DFT results

* InB5P3As3 in Cm, neutral v_B center (site 2 of 5), periodic cell with 36 atoms: HSE mean density of states in a window of roughly ±0.4 eV centred on EF 0.073 states/eV per atom
* NiLa2O4 in Cmce: N12 mean density of states in a window of roughly ±0.4 eV centred on EF 0.253 states/eV per atom, near-EF spin polarization -43.21 %, highest spin magnetic moment among all atomic sites 0.403 Bohr magnetons; vs measured: ordered moment 1.7 μB (for Ni, roughly, by neutron diffraction)
* Hf6CN5 in R-3, As_N center (site 1 of 3), 1/20 substitution: r2SCAN+SOC mean density of states in a window of roughly ±0.4 eV centred on EF 0.208 states/eV per atom
* CuPtBa2 in R3m: r²SCAN mean density of states in a window of roughly ±0.4 eV centred on EF 0.694 states/eV per atom
* PtHfSe3Te in C2/m: rev-vdW-DF2 mean density of states in a window of roughly ±0.4 eV centred on EF 0.270 states/eV per atom
* Pd4La2Ge3As in P4mm, neutral v_Ge center (site 3 of 3), periodic cell with 30 atoms: GGA-PBEsol mean density of states in a window of roughly ±0.4 eV centred on EF 0.611 states/eV per atom
* In4Se3S2 in C2/m, Sb_Se center (5-fold site), with 11.1% antimony: BEEF-vdW mean density of states in a window of roughly ±0.4 eV centred on EF 0.238 states/eV per atom
* W3TaN4 in Pmm2, Sn_W center (site 2 of 3), 1/12 substitution: HSEsol mean density of states in a window of roughly ±0.4 eV centred on EF 0.230 states/eV per atom
* Al2Ru3B2 in Cmmm, Si_Al center, 1/10 substitution: GGA-PBEsol mean density of states in a window of roughly ±0.4 eV centred on EF 0.420 states/eV per atom
* Rh6IrSc in Fm-3m: WC mean density of states in a window of roughly ±0.4 eV centred on EF 0.927 states/eV per atom
* Zr2TaSnSe8 in Pm: r2SCAN+D3(BJ)-ATM mean density of states in a window of roughly ±0.4 eV centred on EF 0.225 states/eV per atom
* In3NiSc4 in P4/mmm, Pb_In center (site 1 of 2), 1/12 substitution: r²SCAN mean density of states in a window of roughly ±0.4 eV centred on EF 0.517 states/eV per atom, near-EF spin polarization 20.54 %, highest spin magnetic moment among all atomic sites 0.500 Bohr magnetons
* PdSnF6 in P-31c, Bi substituting for Pd, 25% Bi: r2SCAN+SOC (remark: doubtful: the average over energy may be far from the value at the Fermi level itself, and can even change the other way) mean density of states in a window of roughly ±0.4 eV centred on EF 0.490 states/eV per atom
* LiBa2PtO6 in Fm-3m: DFT-LDA mean density of states in a window of roughly ±0.4 eV centred on EF 0.724 states/eV per atom
* Nb6Mo5Pt in Immm: r2SCAN+D3(BJ) mean density of states in a window of roughly ±0.4 eV centred on EF 0.551 states/eV per atom
* Cu5Au4 in I4/mmm, Pt_Cu center (next to 6 Au and 6 Cu), 1/15 substitution: WC mean density of states in a window of roughly ±0.4 eV centred on EF 0.280 states/eV per atom
* Ag3Au2Mg4 in P-3m1, Cd_Ag center (14-fold site), 1/12 substitution: HSE (remark: doubtful) mean density of states in a window of roughly ±0.4 eV centred on EF 0.229 states/eV per atom
* Ta2NiAl3 in R-3m: GGA-PBEsol mean density of states in a window of roughly ±0.4 eV centred on EF 0.564 states/eV per atom
* CuAg2Mg in I-4m2: r²SCAN mean density of states in a window of roughly ±0.4 eV centred on EF 0.277 states/eV per atom
* 6R-tantalum diselenide, Sb_Se center (site 2 of 4), 1/16 substitution: r2SCAN+rVV10 mean density of states in a window of roughly ±0.4 eV centred on EF 0.539 states/eV per atom
* Ca3ScAu4 in P4/mmm, Zn substituting for Au (14-fold site), 1 in 16: r2SCAN+SOC (remark: doubtful) mean density of states in a window of roughly ±0.4 eV centred on EF 0.533 states/eV per atom
* HfNb4C3 in P63/mmc, Zr substituting for Hf, 25% Zr: r2SCAN+D3(BJ)-ATM mean density of states in a window of roughly ±0.4 eV centred on EF 0.530 states/eV per atom
* MnNb3S6 in P6_322, Cu_Mn center, 1/4 substitution: r²SCAN mean density of states in a window of roughly ±0.4 eV centred on EF 0.403 states/eV per atom, near-EF spin polarization 30.88 %, net spin magnetic moment per cell 12.29 Bohr magnetons, highest spin magnetic moment among all atomic sites 4.246 Bohr magnetons
* Ti4AlCN2 in P63/mmc: OFR2 mean density of states in a window of roughly ±0.4 eV centred on EF 0.412 states/eV per atom